1. Mn4Fe3Ni (space group Fmm2, no. 42): MACE-MPA-0 (machine-learned potential) V/N 10.7 Å^3/atom
2. ZrNbAl4 (space group F-43m, no. 216), under biaxial strain of +1% in the (001) plane: r2SCAN+rVV10 V/N 16.8 Å^3/atom
3. In3GaPAs3 (space group P3m1): PET-OMat-S (machine-learned potential) V/N 27.4 Å^3/atom
4. Hf3TaBi2P2 (space group P3m1): LDA V/N 19.9 Å^3/atom
5. SrNiF6 (space group R-3m, no. 166), under biaxial strain of -4.5% in the (11-20) plane: r2SCAN+rVV10 V/N 11.2 Å^3/atom [measured: unstrained SrNiF6 (R-3m): volume = 12.02 Å³/atom (diffraction)]
6. FeIr2Rh2 (space group Cm, no. 8): BLYP (remark: not the ground state) V/N 14.6 Å^3/atom
7. V4Pt (space group C2/m, no. 12): r2SCAN V/N 13.5 Å^3/atom
8. Hf2RuAl3 (space group R-3m, no. 166): r2SCAN V/N 16.7 Å^3/atom
9. Ba2Sr2AsSbBr2 (space group P2/m): r2SCAN V/N 38.5 Å^3/atom
10. ordered NiGe0.5Si0.5 (space group Pmc21, no. 26): OFR2 V/N 12.5 Å^3/atom
11. In4NP3 (space group Amm2, no. 38): PBEsol V/N 22.7 Å^3/atom
12. orthorhombic LaGaO3 (space group Pnma), -1.5% biaxial strain in the (001) plane: r2SCAN V/N 11.6 Å^3/atom [measured: unstrained LaGaO3 (Pnma): volume = 11.78 Å³/atom (diffraction)]
13. Al2BPAs2 (space group P3m1, no. 156): MACE-MPA-0 (machine-learned potential) V/N 19.5 Å^3/atom
14. NiZn3 (space group I4/mmm, no. 139): LDA V/N 12.0 Å^3/atom
15. YAuSTe (space group R-3m, no. 166): rVV10 V/N 27.5 Å^3/atom
16. KTlSn2Br6 (space group R3): PET-OMat-S (machine-learned potential) V/N 39.6 Å^3/atom
17. LaZr2CoIr (space group Cmcm, no. 63): PBEsol V/N 20.8 Å^3/atom
18. Cd4Co (space group I4/m): PET-OMat-S (machine-learned potential) V/N 19.6 Å^3/atom
19. K2AcLaTe4 (space group P2/m): PBEsol V/N 38.8 Å^3/atom
20. Hg4Se3S (space group Amm2): PBEsol V/N 29.4 Å^3/atom
21. CaMgScWO6 (space group Cm): PBEsol V/N 11.5 Å^3/atom
22. BaPtGa (space group P63/mmc, no. 194): MS2 V/N 26.4 Å^3/atom
23. Cs3BrI2 (space group P-3m1, no. 164): N12 V/N 55.9 Å^3/atom
24. BeZn3Te4 (space group P-43m), -1.5% biaxial strain in the (001) plane: TM V/N 25.9 Å^3/atom
25. ordered Cs1.5Rb0.5Se (space group P-4m2, no. 115): PET-MAD-S 1.6 (machine-learned potential) V/N 48.7 Å^3/atom
26. CaRuAs (space group P-6m2, no. 187): SevenNet-l3i5 (machine-learned potential) V/N 21.4 Å^3/atom
27. F (space group R-3m): PET-MAD-S 1.6+D3(BJ) (machine-learned potential) V/N 14.7 Å^3/atom
28. Co2SnPb3 (space group Fmm2, no. 42): LDA V/N 18.8 Å^3/atom
29. Ta3TiCN3 (space group Pm): PBEsol V/N 10.5 Å^3/atom
30. SrYAl4 (space group F-43m, no. 216), under biaxial strain of +0.5% in the (110) plane: PBEsol V/N 21.3 Å^3/atom
31. Na2PbI4 (space group Cmmm, no. 65), under biaxial strain of +2.4% in the (001) plane: LDA V/N 36.3 Å^3/atom
32. Mo2PdSi3 (space group Amm2): SevenNet-l3i5 (machine-learned potential) V/N 14.1 Å^3/atom